DFT results

1. Zr3Rh6Fe2Co (space group C2/m): BEEF-vdW (remark: not the ground state) net magnetic moment μ 0.74 μB per atom
2. 1T-vanadium(IV) selenide (space group P-3m1), uniaxial strain ε = +2% along [0001]: DFT-LDA net magnetic moment μ 0.00 μB per atom
3. RhNi2Ag3 (space group P4/mmm): r2SCAN+rVV10 net magnetic moment μ 0.29 μB per atom
4. Ba2CuNiO4 (space group C2/m), -2% biaxial strain in the (001) plane: HSE06 hybrid DFT net magnetic moment μ 0.12 μB per atom
5. PtMnTe4 (space group P2/m): r2SCAN+rVV10+SOC (remark: not the ground state) net magnetic moment μ 0.57 μB per atom
6. L12 TiCo3 (space group Pm-3m), under biaxial strain of +1.5% in the (001) plane: SOGGA net magnetic moment μ 0.64 μB per atom
7. Ti4S3O3 (space group C2): AM05+U net magnetic moment μ 0.35 μB per atom
8. Mn3FeAl4 (space group P4/mmm), under biaxial strain of +3% in the (110) plane, other dimensions fixed: r2SCAN meta-GGA (remark: doubtful: the cell isn't fully relaxed) net magnetic moment μ 1.39 μB per atom
9. η-trimanganese dinitride (space group I4/mmm), under biaxial strain of +1.5% in the (001) plane: DFT (PBEsol) net magnetic moment μ 0.00 μB per atom
10. MgFeNi2C (space group P4/mmm), uniaxial strain ε = -1% along [100]: DFT (PBEsol) net magnetic moment μ 0.02 μB per atom
11. CaRuO4 (space group I41/a), under biaxial strain of +1% in the (001) plane: PBEsol+SOC net magnetic moment μ 0.00 μB per atom
12. CrMo (space group Fd-3m), fixed VMo cell: HSE06 hybrid DFT net magnetic moment μ 0.00 μB per atom
13. inverse Heusler Mn2FeAl (space group F-43m), on the lattice of Mn2FeGa: DFT (PBEsol) (remark: doubtful) net magnetic moment μ 0.26 μB per atom
14. L10 MnPd (space group P4/mmm), uniaxial strain ε = +2% along [001]: HSE06 hybrid DFT net magnetic moment μ 0.00 μB per atom
15. BaIrSiO6 (space group P312), uniaxial strain ε = +2% along [11-20]: optB86b-vdW net magnetic moment μ 0.16 μB per atom
16. TiAgF6 (space group P-1): r2SCAN meta-GGA net magnetic moment μ 0.12 μB per atom
17. Ni2TaPO7 (space group Cm): PBEsol+SOC (remark: not the ground state) net magnetic moment μ 0.36 μB per atom
18. ZrCo2Al (space group I4/mmm): HISS net magnetic moment μ 0.77 μB per atom [experiment: ZrCo2Al (Fm-3m): saturation moment per atom 0.1975 μB]
19. CoNiAg4 (space group P4/mmm): r2SCAN meta-GGA net magnetic moment μ 0.36 μB per atom
20. ZrV2O4 (space group Imma): DFT (PBEsol) net magnetic moment μ 0.00 μB per atom
21. FeBr4 (space group Cmmm): HSE06 hybrid DFT net magnetic moment μ 0.00 μB per atom
22. Mn2FeHf3Sb6 (space group P-31m): PBEsol+SOC net magnetic moment μ 0.86 μB per atom
23. NiAl2S4 (space group C2/m): DFT-LDA net magnetic moment μ 0.00 μB per atom
24. FeCo2Mg4 (space group I4/mmm): BEEF-vdW net magnetic moment μ 0.57 μB per atom